Simulation summary

Calculations on HfSn3S8 (R-3m) with r²SCAN yield a formation energy from the elements of -0.78 eV/atom. With PBE, we obtain for Li6SbBi (#166) a Debye temperature derived from elastic moduli of 299.3 K. With PBE+D3(BJ), we obtain for SnGeSe4 (#12) (P-3m1 order) a lattice constant a of 13.43 Å, a unit cell dimension b of 3.736 Å, a c-axis length of 6.470 Å, a D_calc of 5.923 g/cm^3 and a mean distance to the closest neighbouring atom of 2.659 Å. Experiment gives SiC (P63mc) a volume of 10.36 Å³/atom (6-layer polytype, diffraction). With PBEsol, we obtain for 6H-SiC (P63mc) an average volume per atom of 10.4 Å³ per atom. With r²SCAN, we obtain for PdNiAg2 (#47) (+1.6% biaxial strain in the (010) plane) a density of states within about 0.2 eV of the Fermi energy of 0.674 states/eV per atom, a spin polarization around the Fermi energy of -56.15 % and a maximum atom-resolved spin moment of 0.859 μ_B. With LDA, we obtain for Mo3NbS4Se4 (#156) a theoretical band gap of 0.00 eV. Calculations on Nb2CuCo (P4/mmm) with vdW-DF-cx yield a theoretical band gap of 0.00 eV. Calculations on Cs2BaSnI6 (#83) (-1% biaxial strain in the (001) plane) with vdW-DF-C09 yield a theoretical E_g (direct) of 1.519 eV. In the lab, ZnS (4H, P63mc) at ambient pressure shows a band gap of 3.85 eV. Calculations on ZnS (#186) (at 12 GPa, started as P63mc) with PBE+D3(BJ) yield a theoretical band gap of 2.79 eV. With r²SCAN, we obtain for Ag2LiScCl6 (#225) (at 4.5 GPa) a lattice constant a of 9.404 Å, a D_calc of 3.837 g/cm^3, a mean distance to the closest neighbouring atom of 2.518 Å, a minimum distance from Sc to its nearest neighbors of 2.396 Å, a longest Sc–neighbour distance in the first coordination sphere of 2.396 Å and a relative volume variation of -9.435 %. With PBEsol, we obtain for Ag3Pd3Sn2 (#6) a formation energy from the elements of -0.31 eV/atom. Calculations on Cd2ZnS2Se (P3m1) with PBE yield an average volume per atom of 25.2 Å³ per atom. With rev-vdW-DF2, we obtain for La4Se3S (#221) (remark: doubtful) a density of states within about 0.2 eV of the Fermi energy of 0.511 states/eV per atom. Calculations on Ga3AlSb4 (#8) (Cm order with 46% unlike pairs) with PBE+D3(BJ) yield an average volume per atom of 29.4 Å³ per atom. Calculations on Li2FeP2Se6 (P312) with PBEsol yield a D_calc of 4.395 g/cm^3, a mean distance to the closest neighbouring atom of 2.342 Å, a lattice constant a of 6.280 Å, a c-axis length of 6.698 Å and an average distance from the Se site to its first coordination shell of 2.215 Å. Calculations on beta-NaFeO2-type LiInS2 with PBE (remark: doubtful: it includes the strain energy of another functional's geometry) yield a formation energy from the elements of -0.94 eV/atom. Measurements on unstrained WS2 (3R, R3m) find an electronic permittivity of 6.8 (along c, 77 K, derived from reflectance at 0.83 um, liquid-nitrogen temperature). Measurements on unstrained WS2 (P63/mmc) find a refractive index of 3.75 (at 1550 nm, in the basal plane, spectroscopic ellipsometry). Calculations on WS2 (P63/mmc) (+2.4% biaxial strain in the (0001) plane) with PBE+D3(BJ) yield a lowest zone-centre optic mode frequency (negative when imaginary) of 28.35 cm^-1, a direction-averaged optical dielectric constant of 11.94 and a n_∞ (orientational average) of 3.455. Calculations on Ba2SnS4 (Ama2) with PBEsol yield a theoretical band gap of 2.35 eV. Calculations on IrPdNi6Si8 (Pm) with MACE-MPA-0 (machine-learned potential) yield a bulk modulus of 162 GPa. With PBEsol, we obtain for Al2TaNbO8 (#30) a theoretical band gap of 2.96 eV. Calculations on Pb4GeSn3 (#3) with MS2 yield a theoretical band gap of 0.00 eV. Calculations on delafossite PtCoO2 (at 6 GPa) with PET-MAD-S 1.6 (machine-learned potential) yield an average volume per atom of 10.0 Å³ per atom. With PBEsol, we obtain for AlGa (P4/mmm) (at 6 GPa) (remark: doubtful) a density of states within about 0.2 eV of the Fermi energy of 0.362 states/eV per atom. Calculations on Sn5Ge6Si3 (#160) with GFN1-xTB (tight binding) yield a Voigt–Reuss–Hill shear modulus of 18.73 GPa, a Hill-averaged Young's modulus of 51.11 GPa, a C11 of 83.53 GPa, a C12 of 46.81 GPa, a C13 of 51.99 GPa and a C33 of 101.7 GPa. Measurements on YPtSb (F-43m) find a band gap of 0.16 eV (high-temperature resistivity). Calculations on YPtSb (F-43m) with HSE06 yield a theoretical E_g (direct) of 1.018 eV. Calculations on CoNi3 (#166) (-0.5% uniaxial strain along [0001]) with PBEsol yield a lattice constant a of 2.446 Å, a c-axis length of 23.93 Å, a D_calc of 9.438 g/cm^3, a mean distance to the closest neighbouring atom of 2.436 Å, a minimum distance from Co to its nearest neighbors of 2.433 Å and a longest Co–neighbour distance in the first coordination sphere of 2.446 Å. With MACE-MPA-0 (machine-learned potential), we obtain for Sc2InGaO6 (R3) (-0.75% biaxial strain in the (10-10) plane) a strain energy per atom of 1.101 meV/atom and a mean biaxial stress (tension positive) of -1.992 GPa. Calculations on L12 Fe3Al (#221) with r²SCAN (remark: without LO-TO splitting) yield a highest-frequency Γ mode without LO–TO splitting of 368 cm^-1. Calculations on TiNb3Ru4 (#123) (-1.2% biaxial strain in the (001) plane) with PBEsol yield a density of states within about 0.2 eV of the Fermi energy of 1.169 states/eV per atom. Calculations on BN (P-6m2) (-2.4% biaxial strain in the (0001) plane) with r2SCAN+rVV10 yield a strain energy per atom of 38.78 meV/atom and a mean biaxial stress (tension positive) of -30.86 GPa. Calculations on YMnBi2 (#139) with MACE-MPA-0 (machine-learned potential) yield a C44 of 16.78 GPa. Calculations on NbMo5 (#65) with LDA yield a density of states within about 0.2 eV of the Fermi energy of 0.553 states/eV per atom.